DFT results

Crystal	Space group	System	Theory	Result	experiment
LaCoAsH	P4/nmm, #129	(1 0 1) surface	r2SCAN	work function 3.89 eV	-
SrTe3O8	P42/m	-	G₀W₀@r2SCAN, before the exciton	calculated band gap by G0W0, before the exciton 4.35 eV	-
Sc2SiTe	R-3m, #166	-	r2SCAN	energy of the cheapest swap of two unlike atoms 0.72 eV	-
Ti3Cu2	P4/nmm, #129	-	r2SCAN, harmonic	lowest optical phonon at Γ (negative if imaginary) by r2SCAN 76 cm⁻¹; highest phonon at Γ without the LO shift by r2SCAN 307 cm⁻¹; lowest phonon among the waves that double the cell (negative if imaginary) by r2SCAN 36 cm⁻¹; most imaginary phonon (negative, or 0 if there is none) by r2SCAN 0 cm⁻¹; top of the phonon spectrum by r2SCAN 314 cm⁻¹; mean phonon frequency by r2SCAN 191 cm⁻¹	-
RuRh7	Fm-3m, #225	-	r2SCAN	net moment 0.00 μB per atom	-
LaTi2Ir2	I4/mmm, #139	-	r2SCAN	volume 20.0 Å³ per atom	-
Pb3GeI8	R-3m, #166	-	r2SCAN+rVV10	energy of formation -0.62 eV per atom	-
Zr2Co2Zn	P4/mbm, #127	(3 1 0) surface	r2SCAN	surface energy 1.77 J/m²	-
Ca2MnAlO5	Ima2, #46	-	r2SCAN	volume 11.9 Å³ per atom	volume 11.87 Å³/atom (diffraction)
Sc3RhO6	R-3, #148	Ru_i center	the study of a defect (r2SCAN, against HSE06's band edges)	defect's formation energy in mid-gap, under the growth that favours it 5.74 eV; interstitial's formation energy in mid-gap, from its element 5.07 eV; defect's formation energy in mid-gap on its cheapest site, under the growth that favours it 5.74 eV	-
Pd5B2	C2/c, #15	(1 0 0) surface	RPA, on RPBE's structures	adsorption energy of H in the RPA -0.17 eV; adsorption energy of CO in the RPA -0.99 eV; adsorption energy of H less that of CO in the RPA 0.82 eV	-
Dy2Ni3Si5	Ibam, #72	(1 0 1) surface	RPBE	adsorption energy of C by RPBE 2.18 eV	-